A two-dimensional crystal of WMoTe4 was studied in DFT-PBE, where its orientationally averaged effective hole mass (harmonic average) equals 0.525 m_0. Within DFT (r2SCAN), rutile-type ZrO2 is found to have a theoretical density of 5.302 g/cc, a mean NN distance of 2.105 Å, a lattice parameter a of 4.868 Å, a length of lattice vector c of 3.257 Å and a shortest Zr–X distance (X any atom) of 2.105 Å. As measured, ZrO2 (baddeleyite, P21/c) has a density of 5.826 g/cm³. Within PET-OMat-S (machine-learned potential), MgCd3Zn2S6 (P3m1) is found to have a bulk modulus of 57 GPa. Within DFT (LDA), TiSi2 (Fm-3m) (remark: doubtful) is found to have a largest on-site spin moment of 0.000 μB. wurtzite SiGe (P63mc) was studied in DFT-PBEsol, where its VRH shear modulus G equals 57.01 GPa, its modulus of elasticity (Hill average) equals 138.7 GPa, its relative total energy (Imm2 phase taken as zero) equals 17.56 meV per atom, its Poisson's ratio (Voigt–Reuss–Hill average) equals 0.216 and its Vickers hardness HV from an empirical formula equals 8.609 GPa. Te2TiO6 (P21/c) was studied in MACE-MPA-0 (machine-learned potential), where its formation energy per atom equals -1.86 eV atom⁻¹. Within MACE-MPA-0 (machine-learned potential), La2ScInO6 (P21/c) (+2.4% biaxial strain in the (001) plane, other dimensions held) is found to have an E(ε) − E(0) of 16.68 meV per atom and an average in-plane stress (σxx + σyy)/2 (tensile > 0) of 7.502 GPa. RbLi2Sb (Fm-3m) was studied in DFT-PBEsol (remark: without LO-TO splitting), where its ω_max(Γ) equals 248 1/cm. Within DFT-PBE, a two-dimensional crystal of W2TeSe3 is found to have an electron effective mass m* of 0.41 m_0. Be12V (I4/mmm) (-0.5% biaxial strain in the (001) plane) was studied in PET-OMat-S (machine-learned potential), where its E(ε) − E(0) equals 0.423 meV per atom and its average in-plane stress (σxx + σyy)/2 (tensile > 0) equals -1.637 GPa. Within DFT-PBEsol, InAlPAs (P3m1) is found to have a formation energy per atom of -0.34 eV atom⁻¹. Within DFT (LDA), Zn5SSe3Te (Imm2) (+1.6% biaxial strain in the (001) plane, other dimensions held) is found to have a computed band gap of 0.67 eV. hexagonal BaVSe3 (P63/mmc) (-1% biaxial strain in the (0001) plane) was studied in DFT-PBE, where its average volume per atom equals 25.1 Å3/atom. In the lab, unstrained BaVSe3 (P63/mmc) shows a volume of 24.87 Å³/atom (diffraction). Cd6S5Se (P3m1) was studied in Stillinger-Weber (force field), where its average volume per atom equals 25.3 Å3/atom. Within revPBE+D3(BJ), Al3InN2As2 (P3m1) (P3m1 order with 33% unlike pairs) (remark: doubtful: it includes the strain energy of another functional's geometry) is found to have an energy relative to the P3m1 ordering with 22% unlike pairs of 0.020 meV per atom. V3Mn3Sn2 (P-6m2) was studied in revPBE, where its computed band gap equals 0.00 eV. Si3P4 (P63/m) was studied in DFT-PBEsol, where its theoretical density equals 2.325 g/cc, its mean NN distance equals 2.242 Å, its lattice parameter a equals 9.697 Å, its length of lattice vector c equals 3.651 Å and its average distance from the P site to its 3 nearest neighbors equals 2.248 Å. AuCuFe2As2 (P-4m2) was studied in PET-OMat-S (machine-learned potential), where its formation energy per atom equals 0.19 eV atom⁻¹. Sc3Ga2N5 (C2/m) was studied in DFT-PBEsol, where its average volume per atom equals 10.5 Å3/atom. A two-dimensional crystal of InTe was studied in DFT (LDA), where its lowest optical-branch frequency at the BZ center (negative for an imaginary mode) equals 31.43 1/cm. ZrN (P63/mmc) (+1.6% biaxial strain in the (0001) plane) was studied in DFT (r2SCAN) (remark: without LO-TO splitting), where its ω_max(Γ) equals 620 1/cm. Within DFT (LDA), Li4RuCo3O8 (R-3m) is found to have a density of electronic states g(E) within roughly 0.4 eV on either side of the Fermi level of 0.404 states/eV per atom, a spin polarization around the Fermi energy of -22.61 % and a largest on-site spin moment of 0.447 μB. Within DFT-PBEsol, LiPt6Mg (P4/mmm) is found to have a theoretical density of 17.26 g/cc, a mean NN distance of 2.711 Å, a lattice parameter a of 3.872 Å, a length of lattice vector c of 7.712 Å and an average distance from the Mg site to its 12 nearest neighbors of 2.755 Å. C40 NbSi2 was studied in DFT-PBEsol, where its bulk modulus equals 188 GPa. When it is measured, the bulk modulus is 191.5 GPa (single crystal, resonant ultrasound spectroscopy). Within PET-OMat-S (machine-learned potential), AuGaTe2 (R-3m) is found to have an average volume per atom of 25.1 Å3/atom. Ag3Cu3In2 (Pmm2) was studied in AM05, where its density of electronic states g(E) within roughly 0.2 eV on either side of the Fermi level equals 0.321 states/eV per atom. Within DFT (r2SCAN), Sr3InCoO6 (R-3c) is found to have a magnetic moment per atom of 0.00 Bohr magnetons per atom. rhombohedral graphite (C) (R-3m) (-2% biaxial strain in the (0001) plane) was studied in DFT (LDA), where its average volume per atom equals 8.0 Å3/atom. As measured, unstrained C (R-3m) has a volume of 8.74 Å³/atom (diffraction). BIn2N3 (P3m1) was studied in DFT-PBE (remark: doubtful: it includes the strain energy of another functional's geometry), where its formation energy per atom equals 0.29 eV atom⁻¹. Within PET-OMat-S (machine-learned potential), Fe2GaP (P21) is found to have an average volume per atom of 11.8 Å3/atom. Within DFT (LDA), sulvanite Cu3NbS4 (-1% uniaxial strain along [001]) is found to have a computed minimum direct band gap of 2.093 eV. Within PBEsol0, Ga5PAs2Sb2 (Cm) is found to have a computed minimum direct band gap of 1.276 eV.